La2CoAg (P21/m) was studied in PBEsol+DMFT, where its calculated band gap equals 0.00 eV.
Co2Pt2Ni3 (C2/m, monoclinic) (uniaxially strained by +0.8% along [010]) was studied in DFT-HSE06 (remark: doubtful: it relaxed to a cell whose proportions differ from the given one's by over 8%), where its calculated band gap equals 0.00 eV.
C10H14FeN4O12 (P-1) (at 2 GPa) was studied in rVV10, where its calculated band gap equals 0.33 eV.
Zn2HgTe3 (P1, triclinic) (uniaxially strained by -1.2% along [001]) was studied in DFT-HSE06, where its calculated band gap equals 0.70 eV.
Ni6IrPt (P4/mmm, tetragonal) (in the Rh6IrPt lattice) was studied in DFT (LDA), where its calculated band gap equals 0.00 eV.
Within LAK, ZrPtGe (Pnma) (-0.5% biaxial strain in the (001) plane) is found to have a calculated band gap of 0.00 eV.
Within DFT-HSE06, Pb4GeSi7 (P3m1, trigonal) (in the Sn4GeSi7 lattice) is found to have a calculated band gap of 0.00 eV.
Within DFT-HSE06, Sn2PtSe6 (C2/m, monoclinic) (-2% (001) biaxial strain) is found to have a calculated band gap of 1.05 eV.
Within HSE12, LaMnSiN (P4/nmm, tetragonal) (ferromagnetically ordered) is found to have a calculated band gap of 0.00 eV.
SbCl5 (P6_3/mmc, hexagonal) (under 0.5 GPa) was studied in vdW-DF-cx, where its calculated band gap equals 1.70 eV.
Within DFT-HSE06, Sr2Rh3Pt (R-3m, rhombohedral) (under 2.5 GPa) is found to have a calculated band gap of 0.00 eV.
Within DFT-PBEsol, Na2HgBr4 (Cmmm) is found to have a calculated band gap of 1.89 eV.
Sr3Bi2Te6 (R-3m, rhombohedral) was studied in r²SCAN+rVV10, where its calculated band gap equals 0.79 eV.
Ni4Co2AuIn3 (Pm, monoclinic) (-0.75% (001) biaxial strain) was studied in DFT-HSE06, where its calculated band gap equals 0.00 eV.
As measured, AgAlSe2 (I-42d) has a band gap of 2.55 eV. Within DFT-r2SCAN, AgAlSe2 (Ama2, orthorhombic) (remark: doubtful: the gap is so narrow that the bands may be crossed or inverted) is found to have a calculated band gap of 0.10 eV.
Within DFT-HSE06, Ta8Ru3Cu5 (P4mm, tetragonal) is found to have a calculated band gap of 0.00 eV.
Within r²SCAN+rVV10, Mn4FeRu3Ni4Ga4 (P-43m, cubic) is found to have a calculated band gap of 0.00 eV.
CaPdSn4 (Cmcm) was studied in BLYP, where its calculated band gap equals 0.00 eV.
Within HSEsol, HfGeO4 (P2_1/c, monoclinic) is found to have a calculated band gap of 4.35 eV.
Within HSE12s, L12 Pt3Sn (Pm-3m) (+2% uniaxial strain along [111]) is found to have a calculated band gap of 0.00 eV.
NbW5Mo2 (P4_2/mmc, tetragonal) was studied in DFT-PBEsol, where its calculated band gap equals 0.00 eV.
Within DFT-HSE06, HfSi5N8 (I-4) (+3% biaxial strain in the (001) plane) is found to have a calculated band gap of 4.56 eV.
Within HISS+SOC, Hf2ZnAl (Amm2) is found to have a calculated band gap of 0.00 eV.
Measurements on unstrained Al0.25Ga0.25In0.5P (alloy, F-43m) find a band gap of 2.25 eV (disordered alloy, at direct-indirect crossover composition). In2GaAlP4 (R3m, rhombohedral) (in the In2GaAlAs4 lattice) was studied in HSE03, where its calculated band gap equals 1.03 eV.
Mn3TeO8 (P2, monoclinic) was studied in DFT-PBEsol, where its calculated band gap equals 0.00 eV.
Mo2SSe2Te (P3m1, trigonal) (+1% (0001) biaxial strain) was studied in GW (G0W0@HSE06), where its calculated band gap equals 0.88 eV.
NbAu2 (P6/mmm) was studied in rev-vdW-DF2, where its calculated band gap equals 0.00 eV.
Experiment gives unstrained Mg2Ge (Fm-3m) a band gap of 0.57 eV (0 K, indirect). anticotunnite Mg2Ge (+0.8% (001) biaxial strain) was studied in DFT-HSE06, where its calculated band gap equals 0.00 eV.
CO2 (P42/mnm) (at 2 GPa) was studied in HSE06+D3, where its calculated band gap equals 8.42 eV.
Within DFT-PBEsol, Cd4HgSe2Te3 (R3m, rhombohedral) is found to have a calculated band gap of 0.00 eV.
Ga2AlP2As (I4/mmm, tetragonal) was studied in N12-SX, where its calculated band gap equals 0.00 eV.
Within DFT (LDA), C6H6S6 (P2_1/c, monoclinic) (under 4.5 GPa) is found to have a calculated band gap of 2.05 eV.